First-principles data

| Crystal | Symmetry | System | Method | Result | experiment |
|---|---|---|---|---|---|
| orthorhombic CuTe | Pmmn | no spin | DFT-PBE | V/N 25.5 A^3/atom | CuTe (Pmmn): volume = 22.45 Å³/atom (diffraction) |
| tetragonal EuCo2P2 | I4/mmm | - | DFT (r2SCAN) | bulk modulus K 90 GPa | - |